HSE12s predicts that the In-Sn compound In₇Sn₂ (#162) (biaxially strained by +0.8% in the (112̄0) plane) has a volume of 27.0 Å^3/atom.
In the lab, unstrained GaNbO4 (C2) shows a volume of 12.59 Å³/atom (diffraction). PBEsol gives gallium niobium oxide (GaNbO₄) (#12) (biaxially strained by -1.5% in the (001) plane) a volume of 12.2 Å^3/atom.
SevenNet-0 (machine-learned potential) gives Al₂Cu₂S₂TeSe (#1) a volume of 21.7 Å^3/atom.
HSE06 predicts that InAgSTe (#24) has a theoretical minimum direct energy gap of 1.157 eV.
r2SCAN predicts that HfNiCuIn (F-43m) has an electron-phonon coupling parameter of 0.278 and an electronic mean free path ℓ at 300 K of 7.648 nm.
PBEsol predicts that BiSbS2O6F2 (Pm) has a maximum phonon frequency at Γ (simulation cell) of 972.8 1/cm.
HSE06 predicts that the Zr-Sc-Ru-Pd compound Zr₃Sc₃Ru₂Pd₄ (#139) (biaxially strained by +0.8% in the (110) plane) has a theoretical electronic band gap of 0.00 eV.
PBEsol predicts that magnesium cadmium mercury telluride (MgCd₃Hg₂Te₆) (#156) has a volume of 34.2 Å^3/atom.